Calculations on TeSe$_2$ (space group No. 12) (+2% strain applied along the [001] axis) with HSE06+D3(BJ) yield a volume of 25.7 Å³/atom.
Calculations on BaMgBiF (space group No. 129) with MS2 yield a computed smallest direct gap of 1.002 eV. Experimentally, BaMgBiF (P4/nmm) has a band gap of 0.9 eV (LaOAgS-type (1111) tetragonal, powder, diffuse reflectance).
Calculations on FrCsBr$_2$Cl$_2$ (space group No. 2) with HSE06 yield a volume of 45.2 Å³/atom.
Calculations on AgInSiTe$_4$ (space group No. 82) with PET-OMat-S (machine-learned potential) (remark: without LO-TO splitting) yield a highest zone-center phonon frequency of 336 cm-1.
With PBEsol, we obtain for ScNi5Al4 (space group P4/mmm) a formation energy of -0.63 eV/atom.
Calculations on ScMoV$_4$ (space group No. 216) with HISS yield a volume of 14.8 Å³/atom.
Calculations on Ge$_2$TeSe$_4$S$_2$ (space group No. 5) (-3% strain along [010], no Poisson relaxation) with rVV10 yield a density of states within about 0.2 eV of the Fermi level of 0.219 states/eV per atom, an energy relative to the unstrained cell of 6.656 meV/atom and a uniaxial stress, positive in tension of -2.949 GPa.
With r2SCAN, we obtain for SrNiP (space group No. 187) a lowest optical phonon at the zone centre (negative if imaginary) of 130.1 cm⁻¹.
Calculations on LuMgNO (space group P4/mmm) (+3% biaxial strain in the (110) plane) with r2SCAN yield an energy relative to the unstrained cell of 23.71 meV/atom and a mean in-plane stress, positive in tension of 9.911 GPa.
With rVV10, we obtain for Ge$_4$SF$_6$ (space group No. 146) (3 GPa) a volume of 15.7 Å³/atom.
Calculations on Ga$_4$Te$_3$Se$_3$ (space group No. 1) (8 GPa) with HISS yield a volume of 24.1 Å³/atom.
Calculations on Zn$_6$S$_5$Te (space group No. 156) with EV93 yield a mean electron effective mass of 0.21 m_e.